PET-MAD-S 1.6 (machine-learned potential) predicts that TaNbP2 (P3m1, no. 156) has a volume of 19.6 Å^3/atom.

DFT (r2SCAN) gives RuBiO3 (Pm-3m, no. 221) a volume of 12.3 Å^3/atom.

DFT (PBEsol) predicts that Sn2GeSiO8 (Cmm2) has a volume of 10.3 Å^3/atom.

Experimentally, CuSe (P63/mmc) has a volume of 19.31 Å³/atom (diffraction). PBE+D3(BJ) predicts that CuSe (P4/nmm, no. 129) has a volume of 17.8 Å^3/atom.

SevenNet-0 (machine-learned potential) predicts that Y2InGaO6 (P-6m2, no. 187) has a volume of 13.7 Å^3/atom.

As measured, Si (Fd-3m) has a volume of 20.02 Å³/atom (diffraction). PET-OMAD-S (machine-learned potential) predicts that hexagonal diamond Si has a volume of 20.0 Å^3/atom.

When unstrained WO3 (P21/c) is measured, the volume is 13.24 Å³/atom (diffraction). DFT (PBE) gives cubic WO3 (-1% uniaxial strain along [110]) a volume of 14.0 Å^3/atom.

In experiments on HfN (Fm-3m) at ambient pressure, the volume is 11.53 Å³/atom (diffraction). DFT (PBEsol) gives HfN (P6_3/mmc, no. 194) (at 5 GPa, started as NiAs type) a volume of 11.6 Å^3/atom.

GFN1-xTB (tight binding) predicts that In2Ga5P7 (R3m, no. 160) has a volume of 23.3 Å^3/atom.

DFT (PBE) predicts that InAlP2 (R3m, no. 160) has a volume of 23.5 Å^3/atom.

rVV10 predicts that ScGeSbTe4 (R3m, no. 160) (-1% biaxial strain in the (0001) plane) has a volume of 31.1 Å^3/atom.

DFT (LDA) predicts that WCo2 (P-3m1, no. 164) has a volume of 11.7 Å^3/atom.

As measured, CdAl2S4 (I-4) at ambient pressure has a volume of 22.82 Å³/atom (diffraction). MACE-MPA-0 (machine-learned potential) predicts that defect chalcopyrite CdAl2S4 (I-4) (at 2 GPa) has a volume of 22.2 Å^3/atom.

PET-MAD-S 1.6 (machine-learned potential) gives PbGe (I-4m2) a volume of 26.0 Å^3/atom.

MACE-MPA-0 (machine-learned potential) gives ZnV2O6 (C2, no. 5) a volume of 14.9 Å^3/atom.

When unstrained TiO2 (I41/amd) is measured, the volume is 12.01 Å³/atom (diffraction). r2SCAN+D3(BJ) gives anatase TiO2 (+2% biaxial strain in the (001) plane) a volume of 11.5 Å^3/atom.

Experiment gives Cs2NaYCl6 (Fm-3m) a volume of 30.97 Å³/atom (diffraction). PET-MAD-S 1.6 (machine-learned potential) predicts that elpasolite Cs2NaYCl6 has a volume of 31.0 Å^3/atom.

PET-MAD-S 1.6 (machine-learned potential) predicts that AgGaSeS (I2_12_12_1, no. 24) (-1% biaxial strain in the (001) plane) has a volume of 23.0 Å^3/atom.

GFN1-xTB (tight binding) gives WMo3Se8 (P-6m2, no. 187) (+0.5% biaxial strain in the (0001) plane) (remark: doubtful: it relaxed to a cell whose proportions differ from the given one's by over 8%) a volume of 19.9 Å^3/atom.

rigid-ion Morse (force field) predicts that Mg3Zn2O5 (R-3m, no. 166) (-1.5% uniaxial strain along [0001]) has a volume of 9.3 Å^3/atom.

In experiments on unstrained Y2O3 (Ia-3), the volume is 14.89 Å³/atom (diffraction). revPBE predicts that A-type Y2O3 (P-3m1) (-0.5% biaxial strain in the (0001) plane) has a volume of 13.9 Å^3/atom.

Measurements on unstrained KI (Fm-3m) find a volume of 44.09 Å³/atom (diffraction). DFT (PBEsol) predicts that KI (Pm-3m, no. 221) (+2.4% biaxial strain in the (110) plane) has a volume of 38.9 Å^3/atom.

SevenNet-0 (machine-learned potential) gives FeCoNi2 (Pmm2, no. 25) a volume of 11.0 Å^3/atom.

Experimentally, unstrained NaYbS2 (R-3m) has a volume of 21.68 Å³/atom (293 K, diffraction). DFT (PBEsol) predicts that NaYbS2 (R-3m) (+2% uniaxial strain along [0001]) has a volume of 21.5 Å^3/atom.